## indium nitride In₂N (space group No. 186), same cell size and shape as Sc₂N
r2SCAN+SOC results
calculated electronic band gap: 0.00 eV

## chromium silicon telluride (space group No. 148)
HSE06+D3(BJ) results
calculated electronic band gap: 0.69 eV
expt.: band gap = 0.4 eV (layered rhombohedral R-3, single crystal, 300 K, UV-visible absorption)